First-principles data

| compound | space group | case | theory | remark | result | expt. |
|---|---|---|---|---|---|---|
| In2PtGeO6 | R3 | [0001] axis strained by +3.6%, remaining dimensions unchanged | vdW-DF2 | - | energy relative to the unstrained structure 5.825 meV/atom; uniaxial stress (tension positive) 3.953 GPa | - |
| ZnBaNaSb | F-43m | - | hybrid DFT (HSE06) | - | calculated band gap 1.03 eV | - |
| Al4CoRu3 | I4/mmm | +0.5% biaxial strain parallel to (110) | DFT-LDA | - | density of states within about 0.2 eV of the Fermi energy 0.648 states/eV per atom; energy relative to the unstrained structure 0.809 meV/atom; average in-plane stress (tensile positive) 1.823 GPa | - |
| AuNb8 | I4/mmm | -2% biaxial strain parallel to (001) | DFT (r2SCAN) | - | cell volume per atom 17.6 Å^3/atom | - |
| Cu4TaMg | F-43m | - | PET-MAD-S 1.6 (machine-learned potential) | - | cell volume per atom 13.5 Å^3/atom | - |
| B2NAs | - | sheet | DFT-LDA | - | calculated smallest direct gap 1.112 eV | - |
| La2Au6Si | P-3m1 | - | PET-MAD-S 1.6 (machine-learned potential) | - | cell volume per atom 21.1 Å^3/atom | - |
| HBr phase III | Cmc21 | -1.2% biaxial strain parallel to (001) | r2SCAN+D3(BJ) | doubtful | length of lattice vector a 6.125 Å; unit cell dimension c 5.448 Å | HBr (Cmc21): a = 6.12, b = 5.44, c = 5.614 Å (diffraction, on the paper's own axes) |
| CoIrRu4 | P3m1 | - | PBEsol+SOC | - | density of states within about 0.2 eV of the Fermi energy 0.891 states/eV per atom; highest spin magnetic moment among all atomic sites 1.235 μ_B; largest absolute orbital contribution to an atom's magnetic moment 0.059 μ_B | - |
| ScRuZn5 | P4/mmm | - | DFT-LDA | - | density of states within about 0.2 eV of the Fermi energy 0.605 states/eV per atom | - |
| CS2 | Pbcn | at 1 gigapascals | CHGNet 0.3.0+D3(BJ) (machine-learned potential) | - | cell volume per atom 23.9 Å^3/atom | - |
| GaCsTe2 | Ama2 | - | HLE17 | - | calculated band gap 1.93 eV | - |
| TaTiCo10 | Pmmm | - | DFT (PBEsol) | - | magnetic moment per atom 0.82 Bohr magnetons per atom | - |
| MoNbTe4 | Amm2 | -0.8% uniaxial strain parallel to [100] | vdW-DF-C09 | - | density of states within about 0.2 eV of the Fermi energy 0.621 states/eV per atom | - |
| Au7Ru | I4/mmm | - | DFT (PBEsol) | - | formation energy 0.22 eV atom⁻¹ | - |
| SrO | P63/mmc | -1% biaxial strain parallel to (11-20) | DFT (PBEsol) | - | R(589 nm) 13.06 %; refractive index n (λ = 589 nm) 2.132; 589 nm extinction coefficient 0.000; refractive index n (λ = 193 nm) 1.886; 193 nm extinction coefficient 0.580 | unstrained SrO (rock-salt, Fm-3m): refractive index = 1.87 (at 589 nm) |